Computed values

GaAlAsSb in Pmm2, -1.5% biaxial strain in the (001) plane
functional: r²SCAN
lattice constant a: 4.122 Å
lattice constant b: 4.127 Å
lattice constant c: 5.995 Å
density: 4.778 g/cm³
mean distance to the nearest neighbour: 2.515 Å
shortest distance from Ga to its first shell of neighbours: 2.492 Å

Ti₄PdAg₃ in P4/mmm, #123
functional: GGA-PBEsol
remark: without LO-TO splitting
highest zone-center phonon frequency: 239 cm-1

CdSnSiO₅ in C2/c, #15, 4 GPa
functional: HSE
remark: without LO-TO splitting
highest zone-center phonon frequency: 987 cm-1

TiSnSe₄ in P222₁, #17
functional: SOGGA
formation energy: -0.5 eV/atom

LaYCo in Immm, #71, 8 GPa
functional: HSE
calculated band gap: 0.0 eV

SiC₂N₄ in Pn3̄m, #224
functional: HSE
calculated smallest direct gap: 5.589 eV

Sn₃S₂I₂ in C2/m, #12
functional: GGA-PBEsol
volume: 32 Å³/atom

Ag₂GeS₃ in Imm2, #44
functional: DFT-LDA
calculated band gap: 0.0 eV
expt.: Ag2GeS3 (Cmc21): band gap 1.98 eV (optical absorption edge)